trigonal RbAg₂SbS₄ (P3₂21) by rev-vdW-DF2 -> formation enthalpy -0.4 eV atom⁻¹
LiH (Fm-3m) by revPBE (remark: of the electrons alone, at long wavelengths) -> real part of the refractive index 2.04, birefringence 0.000 [experiment: refractive index = 1.9 (prism indices at 436-589 nm extrapolated to infinite wavelength)]
orthorhombic Na₂W₂O₇ (Cmce) by HSE06 (remark: of the electrons alone, at long wavelengths) -> real part of the refractive index 1.71, birefringence 0.165
RbTiO(PO4) (Pna21) by LAK -> elastic stiffness constant C33 170 GPa, elastic stiffness constant C44 57.3 GPa, elastic stiffness constant C66 47.5 GPa
blue vitriol (CuSO₄·5H₂O) by BEEF-vdW -> magnetization M 0.0 Bohr magnetons per atom
delafossite CuGaO2 (R-3m) by HSE06 -> length of lattice vector a 2.980 Å, unit cell dimension c 17.134 Å [experiment: a = 2.977, c = 17.171 Å (delafossite)]
chalcopyrite LiInTe₂ by PBE+D3 -> length of lattice vector a 6.364 Å, unit cell dimension c 12.636 Å [experiment: a = 6.419, c = 12.486 Å (tetragonal)]
alamosite (PbSiO₃) by r²SCAN -> cohesion energy 5.55 eV atom⁻¹
rhombohedral B₄C (R-3m) by HSE06+D3 -> mean atomic volume 7 Å^3/atom
Ca2InNbO6 (P21/c) by HSE06 -> computed smallest direct band-gap energy Eg,dir 5.37 eV
monoclinic ZnB₁₂O₁₄(OH)₁₀ (P2₁/c), structure from r2SCAN with the rVV10 vdW correction by G0W0@PBE -> computed band gap Eg 9.2 eV
monoclinic NaB₃O₅ (P2₁/c) by PBEsol -> mean atomic volume 11 Å^3/atom [experiment: volume = 11.12 Å³/atom (diffraction)]